Computed values

## orthorhombic Al4PAs3 (space group Pmm2), +1% isotropic strain within the (001) plane
PBE results
volume: 23.1 A^3/atom

## orthorhombic Li2CoCl4 (space group Cmmm)
PBEsol results
lattice parameter a: 7.155 angstrom
density ρ: 2.787 g/cm3
mean nearest-neighbor separation: 2.436 angstrom
expt.: a = 7.139, b = 10.19, c = 3.594 Å (low temperature orthorhombic, 3.5 K, neutron powder diffraction, on the paper's own axes)

## L12 NbRu3
PBE results
DOS within ~0.2 eV of E_F: 1.164 states/eV per atom
mean Fermi velocity ⟨v_F⟩: 4.618 10⁵ m/s
shear modulus (VRH average): 131.3 GPa
Young's modulus (Voigt–Reuss–Hill average): 339.4 GPa
elastic stiffness coefficient c11: 389.7 GPa
elastic stiffness coefficient c12: 213.2 GPa

## K4SrSe2I2 (space group P4/mmm)
HSE06@PBE results
computed smallest valence-to-conduction band gap at the same k-point: 2.736 eV

## GeSn3C6 (space group R3m)
rev-vdW-DF2 results
ΔH_f: 0.98 eV atom⁻¹

## cubic perovskite yttrium monoaluminate
PBE results
directionally averaged hole effective mass (harmonic mean): 0.741 m_0

## cubic MgTb4Co (space group F-43m)
PBE results
lattice parameter a: 13.58 angstrom

## rhombohedral sodium bismuth disulfide (NaBiS2) (space group R-3m), +1.6% isotropic strain within the (0001) plane
LDA results
volume: 23.4 A^3/atom

## Ti2InC (space group P63/mmc)
PBE results
volume: 15.3 A^3/atom

## tetragonal Sr2TiSnO6 (space group I4/m), -4.5% isotropic strain within the (100) plane
optB88-vdW results
remark: doubtful
conduction-band effective mass: 0.67 m_0

## gold (Au)
r2SCAN results
volume: 17.6 A^3/atom
expt.: volume = 16.88 Å³/atom (293 K, diffraction)

## rhombohedral cadmium germanium diphosphide (CdGeP2) (space group R3m), same cell size and shape as PbGeP2
PBE+D3(BJ) results
DOS within ~0.2 eV of E_F: 0.388 states/eV per atom
mean Fermi velocity ⟨v_F⟩: 3.431 10⁵ m/s